Calculated properties

karrooite (MgTi2O5) (Cmcm); PBE0; lattice constant a 3.716 Å; lattice constant b 9.701 Å; lattice constant c 10.001 Å; vs measured: a = 3.745, b = 9.749, c = 9.991 Å (powder XRD, on the paper's own axes)
AlB2-type scandium diboride (P6/mmm, no. 191); r²SCAN; lattice constant a 3.142 Å; lattice constant c 3.526 Å; vs measured: a = 3.146, c = 3.517 Å (AlB2 type)